Computed values

Crystal, Space group, Functional, Result, measured
Zr3Al, Pm-3m, RPBE, a-axis lattice constant 4.413 angstrom, a = 4.37 Å (L1_2)
trigonal Te, P3121, HSE06 hybrid DFT, a-axis lattice constant 4.667 angstrom; unit cell dimension c 5.806 angstrom, "a = 4.45, c = 5.93 Å (298 K)"
pyrochlore Hf₂La₂O₇, -, r2SCAN+D3, a-axis lattice constant 10.748 angstrom, "a = 10.755 Å (pyrochlore, powder, calcined at 1400 °C, synchrotron XRD)"
LiN3, C2/m, r2SCAN meta-GGA, a-axis lattice constant 5.549 angstrom; cell parameter along the b axis 3.298 angstrom; unit cell dimension c 4.853 angstrom, "a = 5.627, b = 3.319, c = 4.979 Å (on the paper's own axes)"